Simulation summary

Task: estimate the r2SCAN0 result for trigonal CdSiN2 (P3m1) (fixed ZnSiN2 cell).
Answer: calculated smallest direct gap 2.229 eV

Task: estimate the HSE06@PBE result for monoclinic Y2CdZrO6 (P21/c) (+3% strain applied along the [100] axis).
Answer: calculated smallest direct gap 3.276 eV

Q: What does GGA-PBEsol give for trigonal In2AlAs3 (P3m1)?
A: The calculated smallest direct gap is 0.174 eV.

Q: What does r2SCAN0 give for tetragonal ordered Zr0.5Ti0.5O2 (P-4m2) (at 5 GPa)?
A: The calculated smallest direct gap is 5.068 eV.
Experiment gives Zr0.5Ti0.5O2 (alloy, Pbcn) at ambient pressure a band gap of 3.65 eV (diffuse reflectance at room temperature).

Task: estimate the r2SCAN+rVV10 result for La2LuAl3O9 (Cmmm).
Answer: calculated smallest direct gap 4.118 eV

Task: estimate the HSE06@PBE result for ilmenite-type ZnSnO3 (R-3) (+0.5% biaxial strain in the (0001) plane).
Answer: calculated smallest direct gap 3.307 eV
Measurements on unstrained ZnSnO3 (R-3) find an optical gap of 3.7 eV (at an unstated temperature, by optical absorption).

Q: What does HSE06@PBE give for cristobalite-type boron arsenate (I-4) (under biaxial strain of +3% in the (110) plane)?
A: The calculated smallest direct gap is 6.780 eV.

Task: estimate the GFN1-xTB (tight binding) result for rhombohedral ordered Sn0.2Si0.8C (R3m) (-2.4% strain applied along the [1-100] axis).
Answer: calculated smallest direct gap 2.832 eV